Calculations on Cd4SeTe3 (Pmm2) (-4.5% biaxial strain in the (100) plane) with PET-OMat-S+D3(BJ) (machine-learned potential) yield a volume per atom of 31.7 A^3/atom.

Calculations on rhombohedral Ta2Si3C5 (R3m) with PBEsol yield a theoretical density of 6.924 g/cm3, a mean nearest-neighbour (NN) spacing of 1.797 angstrom, a lattice constant a of 3.143 angstrom, a unit-cell parameter c of 42.56 angstrom and an average distance from the Ta site to the atoms in its nearest-neighbour shell of 2.080 angstrom.

Calculations on Mn2AlB2 MAB phase (Cmmm) (alternating spin-up and spin-down (001) planes) with PBE yield a DOS near E_F (about ±0.4 eV) of 0.493 states/eV per atom, a largest atomic spin magnetic moment of 0.747 Bohr magnetons and an E − E_FM (FM-initialized reference) of -22.11 meV per Mn atom. In experiments on Mn2AlB2 (Cmmm), the ordered moment is 0.71 μB (for Mn, at 1.6 K, by neutron diffraction).

Calculations on 2H-SiGe with RPBE yield a calculated band gap of 0.46 eV. In the lab, Si0.5Ge0.5 (alloy, amorphous) shows an optical gap of 1.45 eV (film, hydrogenated a-Si,Ge:H, about 50 at.% Ge, glow discharge, Tauc plot).